Calculations on ordered GaAs0.4Sb0.6 [I-4m2] with DFT-PBEsol yield a theoretical Eg of 0.00 eV.

Calculations on the (11-20) surface plane of ZnLaSi [P-6m2] (16.7 Å slab) with DFT-PBEsol yield a theoretical Eg of 0.00 eV.

Calculations on the (010) surface plane of Pd4Pt3Hf [Immm] (8.0 Å slab) with DFT-HSE06 yield a theoretical Eg of 0.00 eV.

Calculations on the (11-20) surface plane of BiK2Rb [P-6m2] (12.4 Å slab) with DFT-PBEsol (remark: doubtful: the gap is so narrow that the bands may be crossed or inverted) yield a theoretical Eg of 0.13 eV.

With HISS, we obtain for the (010) surface plane of YSbS3 [P21/m] (12.2 Å slab) a theoretical Eg of 2.47 eV.

Calculations on the (11-20) surface plane of Al2SrH2 [P-3m1] (11.3 Å slab) with DFT-HSE06 yield a theoretical Eg of 0.00 eV.

Calculations on the (010) surface plane of Sn2Pb5S7 [P-1] (13.0 Å slab) with DFT-PBEsol yield a theoretical Eg of 0.79 eV.

Calculations on a (001) thin film of Al2CoHf (~13 Å thick, indexed on the ordered crystal's axes) with WC yield a theoretical Eg of 0.00 eV.

With HISS, we obtain for the (010) surface plane of ordered Ge2.5Si1.5C [Imm2] (7.3 Å slab) a theoretical Eg of 0.00 eV.

With HSE12, we obtain for CdPb4Se3Te2 [C2/m] a theoretical Eg of 1.14 eV.

With DFT-HSE06, we obtain for VCaRbI2Cl4 [C2] a theoretical Eg of 2.53 eV.

With DFT-HSE06, we obtain for the (110) surface plane of Sc4Te4Se [C2/m] (15.1 Å slab) a theoretical Eg of 0.00 eV.

With DFT-PBEsol, we obtain for a (110) film of CaYS2 (about 11 Å thick ({100} on the underlying cubic axes), with Sr for the outermost Ca) a theoretical Eg of 0.00 eV.

With DFT-HSE06, we obtain for the (100) surface plane of MoV10 [C2/m] (5.3 Å slab) a theoretical Eg of 0.00 eV.

With HISS, we obtain for the (11-20) surface plane of Cu3Sr [P63/mmc] (10.4 Å slab) a theoretical Eg of 0.00 eV.

With DFT-HSE06, we obtain for a (10-11) thin film of Zn2Sr (slab thickness of about 14 Å) a theoretical Eg of 0.00 eV.

Calculations on the (001) surface plane of NiVGe [P21/m] (13.4 Å slab) with DFT-HSE06 yield a theoretical Eg of 0.00 eV.

Calculations on CrW2ZrN2 [P4mm] with PBEsol+DMFT yield a theoretical Eg of 0.00 eV.

With DFT-r2SCAN, we obtain for the (101) surface plane of Cu2SiSe4 [I-42m] (9.5 Å slab) a theoretical Eg of 0.00 eV.

With DFT-HSE06, we obtain for Al8RhNi3 [Pm-3m] a theoretical Eg of 0.00 eV.

With DFT-HSE06, we obtain for PdLa2Ge2 [C2/m] a theoretical Eg of 0.00 eV.

Calculations on Ge3Sn2Pb3 [Fmm2] with LAK yield a theoretical Eg of 0.00 eV.

With DFT-HSE06, we obtain for the (001) surface plane of ordered Mg0.2Cd0.8O [I4/mmm] (11.5 Å slab) a theoretical Eg of 1.31 eV.

Calculations on BaTeI [Immm] with HSE12 yield a theoretical Eg of 2.03 eV.

Calculations on the (010) surface plane of NiPdGe2 [P21/m] (7.0 Å slab) with DFT-HSE06 yield a theoretical Eg of 0.00 eV.

With HSE12, we obtain for the (11-20) surface plane of ordered Mg0.4Cd0.6Se0.2Te0.8 [R3m] (4.5 Å slab) a theoretical Eg of 3.32 eV.

With DFT-HSE06, we obtain for the (001) surface plane of CuRh [I41/amd] (11.1 Å slab) a theoretical Eg of 0.00 eV.

With DFT-r2SCAN, we obtain for the (100) surface of InGa4Sb5 [Imm2] (8.8 Å film) a theoretical Eg of 0.81 eV.

In experiments on PtTe2 (1T monolayer, P-3m1), the band gap is 0.51 eV (monolayer, film, scanning tunneling spectroscopy). Calculations on a sheet of PtTe2 [P63mc] (1 layer) with HSE06+D3(BJ) yield a theoretical Eg of 1.07 eV.

With DFT-PBEsol, we obtain for the (10-11) surface of Au7Ag6 [R-3m] (13.9 Å film) a theoretical Eg of 0.00 eV.

Calculations on Co2La [P6/mmm] with PBEsol+SOC yield a theoretical Eg of 0.00 eV.

With HISS, we obtain for a sheet of Hf2VSnS8 [P2/m] (2 layers) a theoretical Eg of 1.27 eV.